Relaxed structures from a DFT study of La on Si's site in SiC (F-43m)

They can include metastable forms and reference structures, such as a clean host or a free molecule. Learned potentials proposed many of the starting structures, and made any amorphous part.

A periodic cell (C36LaSi35, charge +1), relaxed in HSE06 with forces of up to 0.18 eV/Å left:
72
Lattice="0 -4.3567 8.7134 8.7134 0 4.3567 -4.3567 8.7134 0" pbc="T T T"
C -1.08 3.263 1.096
C 1.259 1.235 1.258
Si 2.215 0.019 2.228
Si 0.037 2.206 2.217
Si -2.174 4.355 2.2
Si 2.179 4.367 2.197
Si 0.002 6.528 2.198
C 1.098 -1.094 3.279
C -1.076 1.096 3.252
C 3.307 1.096 3.31
C 1.104 3.296 3.3
C -1.085 5.441 3.285
C 3.257 5.467 3.293
C 1.095 7.631 3.289
Si 0.014 0.027 4.328
Si -2.163 2.172 4.334
Si 4.369 0.011 4.383
Si 2.196 2.187 4.373
Si 6.442 2.28 4.385
Si 0.017 4.352 4.36
Si 4.332 4.386 4.38
Si -2.169 6.54 4.363
Si 2.138 6.504 4.415
C 1.106 1.082 5.444
C -1.049 3.233 5.405
C 3.272 -1.09 5.455
C 5.462 1.092 5.461
C 3.271 3.277 5.466
C -3.276 5.431 5.466
C 1.051 5.416 5.473
C 5.447 5.445 5.465
C 3.126 7.464 5.62
Si 0.006 -2.079 6.446
Si 4.345 -2.182 6.544
Si 2.189 -0.001 6.538
Si 0.025 2.159 6.531
Si -2.091 4.352 6.458
Si 6.519 -0.022 6.575
Si 4.357 2.185 6.551
Si 2.172 4.35 6.558
Si 4.34 6.508 6.589
C -2.961 2.949 7.36
C 1.097 -1.112 7.63
C 5.405 -1.092 7.636
C -1.038 1.034 7.614
C 3.264 1.094 7.632
C 1.083 3.255 7.636
C 5.448 3.268 7.638
C -1.115 5.432 7.626
C 3.263 5.409 7.672
Si 6.514 -2.175 8.695
Si 0.026 -0.026 8.723
Si 4.35 -0.005 8.706
Si 2.17 2.169 8.722
Si -0.03 4.342 8.694
Si 4.35 4.341 8.729
Si 2.219 -2.149 8.752
Si -2.086 2.079 8.751
C 7.607 -1.042 9.741
C 5.378 -3.246 9.757
C 3.284 -1.039 9.811
C 1.087 1.086 9.816
C 5.463 1.066 9.756
C -1.09 3.261 9.813
C 3.268 3.266 9.838
Si 4.342 2.081 10.829
Si 2.066 4.355 10.813
Si 4.334 -2.153 10.899
Si 6.535 0.007 10.878
C 7.299 -2.941 11.683
C 5.396 -1.024 11.973
La 4.34 4.375 12.836

A periodic cell (C36LaSi35, charge +3), relaxed in HSE06:
72
Lattice="0 -4.3567 8.7134 8.7134 0 4.3567 -4.3567 8.7134 0" pbc="T T T"
C -1.083 3.267 1.084
C 1.338 1.322 1.325
Si -0.013 2.257 2.246
Si -2.177 4.358 2.194
Si 0.006 6.521 2.179
Si 2.262 -0.023 2.253
C -1.079 1.096 3.246
C 1.092 -1.087 3.263
C 3.31 1.106 3.304
C 1.119 3.298 3.297
C -1.085 5.446 3.269
C 3.266 5.468 3.28
C 1.098 7.63 3.276
Si 0.012 0.025 4.338
Si -2.174 2.183 4.342
Si 4.373 0.001 4.379
Si 2.196 2.184 4.377
Si 6.456 2.271 4.372
Si -0.003 4.356 4.354
Si 4.337 4.375 4.367
Si -2.163 6.537 4.356
Si 2.098 6.462 4.351
C 3.273 -1.09 5.442
C 1.1 1.086 5.436
C 5.464 1.095 5.45
C -1.057 3.24 5.413
C -3.269 5.44 5.446
C 5.445 5.45 5.449
C 3.272 3.277 5.454
C 1.056 5.41 5.471
C 3.02 7.365 5.716
Si 0.02 -2.093 6.441
Si 4.344 -2.179 6.53
Si 2.19 0.007 6.52
Si 0.019 2.16 6.529
Si 4.351 2.192 6.544
Si -2.105 4.369 6.456
Si 6.463 0.022 6.613
Si 2.173 4.335 6.551
Si 4.378 6.452 6.626
C -3.012 3.017 7.388
C 1.097 -1.104 7.615
C 5.405 -1.107 7.645
C -1.05 1.044 7.608
C 3.265 1.093 7.619
C 1.079 3.256 7.627
C 5.448 3.268 7.627
C -1.104 5.438 7.617
C 3.251 5.4 7.67
Si 6.522 -2.181 8.708
Si 2.253 -2.11 8.685
Si 0.025 -0.016 8.712
Si 4.345 0.01 8.701
Si -2.095 2.094 8.736
Si 2.167 2.168 8.706
Si -0.016 4.345 8.691
Si 4.359 4.333 8.73
C 7.61 -1.051 9.745
C 5.394 -3.253 9.766
C 3.287 -1.049 9.819
C 1.089 1.085 9.802
C 5.462 1.069 9.761
C -1.087 3.263 9.803
C 3.264 3.26 9.819
Si 4.339 2.101 10.819
Si 2.09 4.341 10.809
Si 4.352 -2.161 10.893
Si 2.177 0.017 10.893
Si 6.54 0.006 10.874
C 7.356 -2.99 11.706
C 5.411 -1.036 11.964
La 4.306 4.355 13.043

A periodic cell (C36LaSi35, charge +1), relaxed in DD-RSH-CAM with forces of up to 0.18 eV/Å left:
72
Lattice="0 -4.3567 8.7134 8.7134 0 4.3567 -4.3567 8.7134 0" pbc="T T T"
C -1.08 3.263 1.095
C 1.267 1.243 1.265
Si 2.22 0.018 2.23
Si 0.035 2.212 2.22
Si -2.175 4.355 2.199
Si 2.178 4.367 2.195
Si 0.001 6.528 2.194
C -1.077 1.098 3.249
C 1.097 -1.091 3.276
C 3.311 1.096 3.312
C 1.103 3.298 3.303
C -1.088 5.443 3.281
C 3.255 5.466 3.292
C 1.094 7.63 3.287
Si 0.014 0.029 4.326
Si -2.163 2.171 4.337
Si 4.373 0.009 4.384
Si 2.196 2.187 4.371
Si 6.443 2.28 4.383
Si 0.01 4.355 4.36
Si 4.33 4.388 4.377
Si -2.17 6.542 4.361
Si 2.134 6.5 4.409
C 1.106 1.082 5.443
C -1.052 3.235 5.409
C 3.274 -1.092 5.454
C 5.465 1.091 5.462
C 3.272 3.276 5.465
C -3.276 5.433 5.461
C 1.05 5.414 5.472
C 5.446 5.445 5.464
C 3.119 7.455 5.624
Si 0.009 -2.081 6.446
Si 4.346 -2.182 6.543
Si 2.19 -0.001 6.535
Si 0.023 2.158 6.53
Si -2.097 4.354 6.461
Si 6.515 -0.022 6.58
Si 4.358 2.184 6.55
Si 2.172 4.349 6.556
Si 4.342 6.503 6.591
C -2.97 2.958 7.366
C 1.1 -1.112 7.629
C 5.407 -1.096 7.641
C -1.037 1.033 7.614
C 3.265 1.093 7.631
C 1.082 3.256 7.634
C 5.448 3.265 7.637
C -1.115 5.435 7.625
C 3.263 5.405 7.672
Si 6.517 -2.178 8.698
Si 0.027 -0.027 8.722
Si 4.351 -0.003 8.707
Si -2.09 2.081 8.746
Si 2.169 2.168 8.72
Si -0.031 4.343 8.693
Si 4.352 4.338 8.731
Si 2.224 -2.144 8.751
C 7.612 -1.043 9.739
C 5.38 -3.252 9.757
C 3.288 -1.039 9.814
C 1.088 1.085 9.815
C 5.465 1.063 9.757
C -1.09 3.261 9.812
C 3.267 3.264 9.834
Si 4.344 2.084 10.831
Si 2.07 4.352 10.813
Si 4.338 -2.156 10.898
Si 6.538 0.004 10.877
C 7.293 -2.936 11.676
C 5.396 -1.024 11.975
La 4.331 4.383 12.864

A periodic cell (C36LaSi35, charge +3), relaxed in DD-RSH-CAM:
72
Lattice="0 -4.3567 8.7134 8.7134 0 4.3567 -4.3567 8.7134 0" pbc="T T T"
C -1.084 3.267 1.085
C 1.34 1.325 1.329
Si -0.014 2.259 2.247
Si -2.177 4.358 2.195
Si 0.005 6.521 2.179
Si 2.263 -0.023 2.255
C -1.079 1.095 3.247
C 1.091 -1.087 3.263
C 3.311 1.106 3.305
C 1.119 3.299 3.297
C -1.085 5.445 3.269
C 3.266 5.468 3.279
C 1.096 7.63 3.276
Si 0.012 0.026 4.338
Si -2.174 2.184 4.342
Si 4.374 0.001 4.379
Si 2.196 2.184 4.377
Si 6.455 2.27 4.373
Si -0.002 4.356 4.354
Si 4.337 4.375 4.367
Si -2.163 6.538 4.356
Si 2.098 6.462 4.35
C 3.273 -1.09 5.443
C 1.1 1.086 5.437
C -1.057 3.24 5.412
C -3.27 5.439 5.446
C 5.444 5.45 5.449
C 5.463 1.095 5.45
C 3.271 3.277 5.454
C 1.056 5.41 5.471
C 3.019 7.366 5.715
Si 0.02 -2.093 6.441
Si 4.344 -2.179 6.53
Si 2.19 0.007 6.52
Si 0.019 2.16 6.529
Si 4.351 2.192 6.544
Si -2.104 4.369 6.454
Si 6.463 0.022 6.613
Si 2.173 4.335 6.551
Si 4.378 6.452 6.626
C -3.01 3.015 7.384
C 1.097 -1.104 7.616
C 5.404 -1.107 7.645
C -1.05 1.043 7.608
C 3.265 1.092 7.619
C 1.079 3.256 7.627
C 5.448 3.267 7.627
C -1.104 5.438 7.617
C 3.25 5.401 7.67
Si 6.521 -2.181 8.707
Si 2.254 -2.109 8.686
Si 0.024 -0.016 8.713
Si 4.346 0.009 8.701
Si -2.094 2.093 8.736
Si 2.167 2.168 8.705
Si -0.017 4.345 8.69
Si 4.359 4.333 8.729
C 7.61 -1.051 9.745
C 5.393 -3.253 9.765
C 3.288 -1.049 9.819
C 1.089 1.085 9.802
C 5.463 1.068 9.76
C -1.088 3.263 9.802
C 3.264 3.26 9.819
Si 4.338 2.101 10.818
Si 2.09 4.34 10.809
Si 4.352 -2.161 10.894
Si 2.177 0.017 10.893
Si 6.54 0.006 10.874
C 7.356 -2.992 11.706
C 5.411 -1.036 11.963
La 4.313 4.356 13.045
